DFT results

MgHfIr2 (space group P4/mmm), Zn substituting for Mg, 1 in 8 | r2SCAN | unit cell dimension a: 3.217 angstrom | lattice constant c: 6.183 angstrom | average bond length at the dopant site (14 nearest neighbors): 2.914 angstrom | relative change in volume per atom: -0.579 %
Hf3Ge2 (space group P4/mbm, #127), Co(Hf) (6-fold site), Co doping level: 16.7% | r2SCAN | unit cell dimension a: 7.060 angstrom | lattice constant c: 3.571 angstrom | average bond length at the dopant site (6 nearest neighbors): 2.582 angstrom | relative change in volume per atom: -5.073 %
WRh3 (space group C2/m) | r2SCAN | unit cell dimension a: 5.424 angstrom | b: 5.424 angstrom | lattice constant c: 8.132 angstrom
TiTaRuCo (space group Pmmm, #47) | r2SCAN | unit cell dimension a: 3.072 angstrom | b: 4.353 angstrom | lattice constant c: 4.377 angstrom
diplatinum silicide (space group P31m, #157) | PBEsol | unit cell dimension a: 6.486 angstrom | lattice constant c: 3.550 angstrom
HfPd9Zn2 (space group P4/mmm, #123), Ga(Zn), 1 in every 4 substituted | r2SCAN | unit cell dimension a: 3.927 angstrom | lattice constant c: 11.68 angstrom | average bond length at the dopant site (12 nearest neighbors): 2.757 angstrom | relative change in volume per atom: 0.137 %
YInV2O8 (space group I-4m2, #119) | r2SCAN | unit cell dimension a: 6.984 angstrom | lattice constant c: 6.282 angstrom
1T'-tantalum ditelluride | r2SCAN+D3(BJ) | unit cell dimension a: 14.81 angstrom | b: 3.660 angstrom | lattice constant c: 9.453 angstrom; vs experimental value: a = 14.76, b = 3.63, c = 9.32 Å (X-ray diffraction at room temperature, on the paper's own axes)
ordered Sn0.125Si0.875 (space group P21/m, #11), Ga(Sn), 1 in every 8 substituted | r2SCAN | unit cell dimension a: 6.851 angstrom | b: 3.881 angstrom | lattice constant c: 13.14 angstrom | average bond length at the dopant site (4 nearest neighbors): 2.456 angstrom | relative change in volume per atom: -0.743 %
zinc indium selenide (space group P-42m, #111), Te(Se), 1 in every 16 substituted | r2SCAN | unit cell dimension a: 5.829 angstrom | lattice constant c: 5.736 angstrom | average bond length at the dopant site (3 nearest neighbors): 2.731 angstrom | relative change in volume per atom: 1.554 %
PtNi3 (space group Cmmm) | r2SCAN | unit cell dimension a: 5.129 angstrom | b: 10.32 angstrom | lattice constant c: 3.593 angstrom
CaPt2O4 (space group P42/mmc, #131), Sb(Pt), 1 in every 8 substituted | r2SCAN | unit cell dimension a: 5.761 angstrom | lattice constant c: 5.681 angstrom | average bond length at the dopant site (4 nearest neighbors): 1.989 angstrom | relative change in volume per atom: 2.112 %
Li2CaMgCl6 (space group R3, #146), Ag(Mg), 1 in every 4 substituted | r2SCAN | unit cell dimension a: 6.493 angstrom | lattice constant c: 17.90 angstrom | average bond length at the dopant site (6 nearest neighbors): 2.606 angstrom | relative change in volume per atom: 0.650 %
ordered Ga0.2Al0.8As0.4Sb0.6 (space group I-4m2, #119) | r2SCAN | unit cell dimension a: 4.228 angstrom | lattice constant c: 29.88 angstrom
Ti3Hf2C2N3 (space group R-3m), Sn substituting for Hf, 1 in 8 | r2SCAN | unit cell dimension a: 3.119 angstrom | lattice constant c: 38.12 angstrom | average bond length at the dopant site (6 nearest neighbors): 2.261 angstrom | relative change in volume per atom: 0.421 %
B2 IrAl (space group Pm-3m), Co substituting for Al, 1 in 16 | r2SCAN | unit cell dimension a: 2.990 angstrom | average bond length at the dopant site (8 nearest neighbors): 2.611 angstrom | relative change in volume per atom: -0.312 %